formula  space group  lab value  theory  remark  mean atomic volume [Å^3/atom]
Th$_{7}$Rh$_{3}$  P6$_{3}$mc, hexagonal  volume 27.40 Å³/atom (diffraction)  PET-MAD (a learned potential that was trained on r2SCAN), at its own relaxed structure and not DFT's  -  27
NaAsS$_{2}$  P2$_{1}$/c, monoclinic  volume 23.00 Å³/atom (diffraction)  vdW-DF-cx  -  23
Ba$_{2}$B$_{6}$O$_{9}$(OH)$_{4}$  P2$_{1}$, monoclinic  volume 9.86 Å³/atom (296 K, diffraction)  revTPSS  -  10
β-Ga$_{2}$O$_{3}$  -  volume 10.44 Å³/atom (273 K, diffraction)  r2SCAN+D4  -  10
rock salt HoN  -  volume 14.44 Å³/atom (diffraction)  r2SCAN+rVV10  -  14
L21 Fe$_{2}$MnSi  -  volume 10.92 Å³/atom (diffraction)  BEEF-vdW  -  11
LiMnPO$_{4}$  Pnma, orthorhombic  volume 10.81 Å³/atom (diffraction)  r²SCAN  -  11
beta-SiC  -  volume 10.35 Å³/atom (diffraction)  LDA  -  10
V$_{2}$CAs MAX phase  -  -  r2SCANh  -  12
Cr$_{23}$C$_{6}$  Fm$\bar{3}$m, cubic  volume 10.41 Å³/atom (diffraction)  PET-OMat (a learned potential that was trained on PBE), at its own relaxed structure and not DFT's  -  10
yttrium gallium garnet (Y$_{3}$Ga$_{5}$O$_{12}$)  -  volume 11.55 Å³/atom (diffraction)  HSE06+D3  -  11
Er$_{2}$CdS$_{4}$ spinel  -  volume 24.42 Å³/atom (diffraction)  revPBE+D3  -  24
YB$_{4}$  P4/mbm, tetragonal  volume 10.16 Å³/atom (diffraction)  r2SCAN0  -  10
CsTmZnTe3  Cmcm  volume 34.86 Å³/atom (153 K, diffraction)  GGA-PBE  -  37
chalcopyrite AgGaS$_{2}$  -  volume 21.15 Å³/atom (diffraction)  optB88-vdW  -  22
Li2SO4·H2O  P21  volume 10.33 Å³/atom (diffraction)  r2SCAN0  -  10
TlHgCl$_{3}$  Pnma, orthorhombic  -  B3LYP  it relaxed far from the starting structure  36
BaTm$_{2}$ZnO$_{5}$  Pnma, orthorhombic  volume 13.57 Å³/atom (diffraction)  revPBE+D3  -  13
EuCdGeS$_{4}$  Ama2, orthorhombic  -  r2SCANh  -  24
Magnéli phase V5O9  P-1  volume 10.00 Å³/atom (diffraction)  r2SCAN+D4  -  10
Mo$_{2}$BC  Cmcm, orthorhombic  -  BEEF-vdW  -  10
tenorite (CuO)  -  volume 10.13 Å³/atom (diffraction)  r2SCAN0  -  10
TlInP$_{2}$Se$_{6}$  P$\bar{1}$, triclinic  volume 26.06 Å³/atom (175 K, diffraction)  RPBE  it relaxed far from the starting structure  38
LuCo$_{3}$  R$\bar{3}$m, rhombohedral  -  rev-vdW-DF2  -  14